Computed values

In experiments on unstrained NbP (I41md), the highest zone-centre phonon is 391 cm⁻¹ (single crystal, Raman at room temperature). GGA-PBEsol gives niobium monophosphide [No. 62] (at the lattice parameters of WP) (remark: without LO-TO splitting) a highest optical phonon frequency at Γ of 452 cm^-1.

HSEsol+SOC gives V3In [Pm-3n] (at 6 GPa) (remark: without LO-TO splitting) a highest optical phonon frequency at Γ of 274 cm^-1.

SevenNet-l3i5 (machine-learned potential) predicts that ScTlSnBr6 [No. 149] (remark: without LO-TO splitting) has a highest optical phonon frequency at Γ of 196 cm^-1.

HISS predicts that InAl3Sb2As2 [Amm2] (remark: without LO-TO splitting) has a highest optical phonon frequency at Γ of 358 cm^-1.

HSE predicts that CsRb2I3 [P-3m1] (remark: without LO-TO splitting) has a highest optical phonon frequency at Γ of 85 cm^-1.

rVV10 predicts that CdPbSeTe [P3m1] (at 4.5 GPa) (remark: without LO-TO splitting) has a highest optical phonon frequency at Γ of 177 cm^-1.

In the lab, P (orthorhombic A17 black phosphorus, Cmce) at ambient pressure shows a highest zone-centre phonon of 467 cm⁻¹ (Raman). r2SCAN+D3(BJ) gives white elemental phosphorus [No. 2] (under 0.5 GPa) (remark: without LO-TO splitting) a highest optical phonon frequency at Γ of 622 cm^-1.

HSE predicts that BaLaZn2Si2 [No. 164] ((0001) in-plane biaxial strain of +2%) (remark: without LO-TO splitting) has a highest optical phonon frequency at Γ of 277 cm^-1.

GGA-PBEsol gives ordered Ba0.5Sr0.5AgP [No. 164] (remark: without LO-TO splitting) a highest optical phonon frequency at Γ of 240 cm^-1.

EAM (force field) gives CoAl [P6/mmm] (remark: without LO-TO splitting) a highest optical phonon frequency at Γ of 335 cm^-1.

MACE-MPA-0 (machine-learned potential) gives TiNb2CN2 [No. 139] (remark: without LO-TO splitting) a highest optical phonon frequency at Γ of 611 cm^-1.

GGA-PBEsol predicts that MgZn2O3 [No. 186] (remark: without LO-TO splitting) has a highest optical phonon frequency at Γ of 619 cm^-1.

SevenNet-0 (machine-learned potential) gives Rb2BiOF5 [I4mm] (remark: without LO-TO splitting) a highest optical phonon frequency at Γ of 616 cm^-1.

PET-OMat-S (machine-learned potential) gives Ag2HgGeTe4 [I-42m] (on the lattice of Ag2HgSnTe4) (remark: without LO-TO splitting) a highest optical phonon frequency at Γ of 190 cm^-1.

LDA predicts that ZrN [P-62m] (remark: without LO-TO splitting) has a highest optical phonon frequency at Γ of 691 cm^-1.

LDA predicts that VGaCo2 [No. 123] (remark: without LO-TO splitting) has a highest optical phonon frequency at Γ of 296 cm^-1.